First-principles data

Experimentally, Cd1 Te1 (F-43m) has a bulk modulus of 43.7 GPa and a shear modulus of 14.2 GPa. Experimentally, Cd1 Te1 (cubic, F-43m) has a Young's modulus of 36.52 GPa. Calculations on Cd1 Te1 in Pbca with HSE06+D3 yield a HSE06 bulk modulus of 20 GPa, a shear modulus (HSE06) of 12 GPa, an elastic modulus E at the HSE06 level of 29 GPa, an average sound velocity of 1.55 km s⁻¹ and a minimum shear modulus of 9.5 GPa.
Experimentally, Cu2O (Pn-3m) has a bulk modulus of 114.4 GPa (cubic cuprite-type), a shear modulus of 10.35 GPa (cuprite) and a Young's modulus of 30.12 GPa (cuprite, 293 K). Calculations on Cu2O in Pn-3m with HSE06 yield a HSE06 bulk modulus of 113 GPa, a shear modulus (HSE06) of 11 GPa and an elastic modulus E at the HSE06 level of 33 GPa.
Calculations on Ba2 Be2 C6 La1 Li1 O18 in C2 with HSE06 yield a HSE06 bulk modulus of 52 GPa, a shear modulus (HSE06) of 22 GPa, an elastic modulus E at the HSE06 level of 58 GPa, a relative contribution of the least compressible direction to the bulk compressibility of -5.4 % and a minimum shear modulus of 7.4 GPa.
With HSE06+D3, we obtain for Tl2In2Se3 in P21/c a HSE06 bulk modulus of 32 GPa, a shear modulus (HSE06) of 15 GPa, an elastic modulus E at the HSE06 level of 38 GPa, an average sound velocity of 1.6 km s⁻¹ and a minimum shear modulus of 7.6 GPa.
Calculations on C2 Ti1 W1 in P6<sub>3</sub>/mmc with HSE06 yield a HSE06 bulk modulus of 352 GPa, a shear modulus (HSE06) of 252 GPa and an elastic modulus E at the HSE06 level of 609 GPa.
Calculations on Al1 Cd1 Cu1 Te3 in Cm with HSE06+D3 yield a HSE06 bulk modulus of 55 GPa, a shear modulus (HSE06) of 21 GPa, an elastic modulus E at the HSE06 level of 56 GPa, an average sound velocity of 2.15 km s⁻¹ and a minimum shear modulus of 12.3 GPa.
Calculations on α-Cu<sub>2</sub>P<sub>2</sub>O<sub>7</sub> in C2/c with HSE06 yield a HSE06 bulk modulus of 92 GPa, a shear modulus (HSE06) of 48 GPa and an elastic modulus E at the HSE06 level of 123 GPa.
With HSE06, we obtain for NaMgScWO6 in P21 a HSE06 bulk modulus of 144 GPa, a shear modulus (HSE06) of 78 GPa and an elastic modulus E at the HSE06 level of 198 GPa.
With HSE06, we obtain for Ti3SiO8 in P21/c a HSE06 bulk modulus of 247 GPa, a shear modulus (HSE06) of 140 GPa and an elastic modulus E at the HSE06 level of 352 GPa.
With HSE06+D3, we obtain for As3 Cd5 In1 Sb2 in Cc a HSE06 bulk modulus of 64 GPa, a shear modulus (HSE06) of 28 GPa, an elastic modulus E at the HSE06 level of 74 GPa, a Pugh's ratio B/G of 2.27 and a minimum shear modulus of 24.4 GPa.
When Ca1 O6 V2 (C2/m) is measured, the bulk modulus is 49.1 GPa (powder, high-pressure synchrotron X-ray diffraction). Calculations on Ca1 O6 V2 in Cmce with HSE06 (remark: relaxed again to a b axis 7% longer than its try's) yield a HSE06 bulk modulus of 67 GPa, a shear modulus (HSE06) of 28 GPa and an elastic modulus E at the HSE06 level of 73 GPa.
Calculations on Cd1 Mn2 O6 U1 in R3 with HSE06 yield a HSE06 bulk modulus of 132 GPa, a shear modulus (HSE06) of 35 GPa and an elastic modulus E at the HSE06 level of 95 GPa.